Ba3SrTa2O9 (P-3m1) by SevenNet-l3i5 (machine-learned potential) -> volume 16.1 Å3/atom [measured: Ba3SrTa2O9 (P63/mmc): volume = 16.34 Å³/atom (diffraction)]